DFT results

When Pt3AuSn8 (space group R-3) is calculated with DFT (PBEsol), the near-Fermi-level density of states (DOS, window half-width ≈ 0.4 eV) is 0.494 states/eV per atom. We ran SevenNet-0 (machine-learned potential) on TiWNb2O8 (space group Cmmm) and found that its G_Hill is 55.04 GPa, its Hill-averaged Young's modulus is 149.8 GPa, its Poisson's ratio (Hill) is 0.360, its longitudinal wave velocity of the polycrystalline aggregate is 6.334 km s⁻¹, its v_t (polycrystal) is 2.959 km s⁻¹ and its Debye temperature derived from elastic moduli is 433.1 K. We ran N12 on CoAg4Al3 (space group R3m) (spins alternating (0001) planes) and found that its net spin moment is 0.00 μB per atom. When SnSrS2 (space group Amm2) is calculated with r2SCAN+rVV10, the electron effective mass m* is 0.16 m₀. When Pb2CaB6O12 (space group R-3) is calculated with r2SCANh, the calculated bandgap energy is 5.69 eV. When CaSbO3 (space group R-3) is calculated with DFT (PBEsol), the compression modulus is 129 GPa. We ran DFT (PBEsol) on Cs2AuAs (space group Cmcm) and found that its compression modulus is 18 GPa. When TeO2 (space group Ima2) is calculated with r2SCAN meta-GGA, the lattice parameter a is 6.877 Å, the b-axis lattice constant is 13.07 Å, the c lattice constant is 4.473 Å, the density is 5.273 g/cm3, the average distance from each atom to its closest neighbor is 1.882 Å and the min. O–1NN distance is 1.857 Å. Experiment gives TeO2 (tetragonal 422, P41212) a density of 5.99 g/cm³. We ran DFT (PBEsol) on RuSrBa2O6 (space group Fm-3m) and found that its compression modulus is 114 GPa. When ordered Li0.5Na0.5TaS3 (space group Amm2) is calculated with r2SCAN meta-GGA, the harmonic average of the effective mass of holes over crystal directions is 1.138 m₀. When Bi3SbSeTe5 (space group R3m) (biaxial ε_∥ = +1%, (0001) plane) is calculated with rev-vdW-DF2, the E_strain is 1.290 meV/atom and the mean in-plane stress σ_∥ (positive = tensile) is 0.620 GPa. When NiCoTa2Si4 (space group Pm) is calculated with DFT (PBEsol), the V/N is 12.9 Å³ per atom. When PbCu8Ca4GeAs6 (space group I-42m) is calculated with OFR2 (remark: doubtful: it includes the strain energy of another functional's geometry), the formation enthalpy is -0.49 eV/atom. When Fe4C2AsSe (space group P-6m2) is calculated with r2SCAN meta-GGA, the density is 7.290 g/cm3, the average distance from each atom to its closest neighbor is 2.126 Å, the lattice parameter a is 3.079 Å, the c lattice constant is 11.14 Å and the average distance from the Fe site to its 3 nearest neighbors is 2.001 Å. When Mg3SnO4 (space group R-3m) is calculated with DFT (PBEsol), the V/N is 10.8 Å³ per atom. We ran WC on BiHg3I3 (space group Pm) (-1.5% uniaxial strain parallel to [010]) and found that its E_strain is 0.497 meV/atom and its uniaxial normal stress (compression negative) is -0.260 GPa. We ran B3PW91 on Cs2U2O7 (space group C2/m) (+2.25% biaxial strain in the (001) plane, other dimensions held) and found that its calculated minimum direct band gap is 3.746 eV. We ran GFN1-xTB (tight binding) on Ga5N4P (space group I-4m2) (biaxial ε_∥ = +0.5%, (001) plane) and found that its E_strain is 0.281 meV/atom and its mean in-plane stress σ_∥ (positive = tensile) is 0.682 GPa. We ran r2SCAN meta-GGA on Ru2ScBP (space group Cmcm) and found that its compression modulus is 201 GPa. When Bi4MgSrO8 (space group Cm) is calculated with rev-vdW-DF2 (remark: doubtful), the harmonic average of the effective mass of holes over crystal directions is 1.667 m₀. When Bi5InSr2 (space group I4/mmm) is calculated with DFT (PBEsol), the compression modulus is 45 GPa. We ran r2SCAN meta-GGA on ε-SnCu3 (space group Pmmn) (-2.4% uniaxial strain parallel to [010]) and found that its near-Fermi-level density of states (DOS, window half-width ≈ 0.2 eV) is 0.258 states/eV per atom, its E_strain is 2.487 meV/atom and its uniaxial normal stress (compression negative) is -2.499 GPa. When AgTi (space group Imma) is calculated with rev-vdW-DF2 (remark: doubtful: it includes the strain energy of another functional's geometry), the formation enthalpy is 0.14 eV/atom. When AgTi (P4/nmm) is measured, the formation enthalpy is -3.199 kJ/mol (powder, direct synthesis calorimetry). When V2Zr2C3 (space group C2/m) is calculated with DFT (PBEsol), the near-Fermi-level density of states (DOS, window half-width ≈ 0.2 eV) is 0.422 states/eV per atom.